Simulation summary

Q: What does r2SCAN give for Sc<sub>3</sub>AlB<sub>4</sub>N<sub>2</sub> in R-3m?
A: The theoretical band gap is 0.00 eV.

Task: estimate the r2SCAN result for LiTl<sub>2</sub>FeF<sub>6</sub> in Fm-3m.
Answer: theoretical band gap 2.15 eV

Task: estimate the HSE06 result for lithium gallate in I-42d.
Answer: theoretical band gap 5.07 eV
In experiments on LiGaO2 (Pna21), the band gap is 5.6 eV (powder, optical band gap).

Task: estimate the HSE06 result for BeGeN<sub>2</sub> in Pna2<sub>1</sub>.
Answer: theoretical band gap 5.10 eV
Experimentally, BeGeN2 (Pmc21) has a band gap of 4.9 eV (powder, diffuse reflectance).

Q: What does HSE06 give for Gd<sub>2</sub>Mo<sub>4</sub>O<sub>15</sub> in P-1?
A: The theoretical band gap is 3.81 eV.

Task: estimate the r²SCAN+U result for CuTiO3 in Cc.
Answer: theoretical band gap 1.79 eV

Q: What does DD-r²SCANH with spin-orbit coupling give for OsSi2 in Cmce?
A: The theoretical band gap is 1.39 eV.
In experiments on it, the band gap is 1.4 eV (orthorhombic).

Task: estimate the HSE06 result for orthorhombic lanthanum scandate.
Answer: theoretical band gap 5.87 eV
Experimentally, it has a band gap of 6.0 eV (onset of optical conductivity).